Ni5Si2P3 (Pbca): theory against experiment

### Volume
| source | value | notes |
|---|---|---|
| DFT-r2SCAN | 12.28 Å³/atom | calculated |
| expt. | 12.50 Å³/atom | diffraction |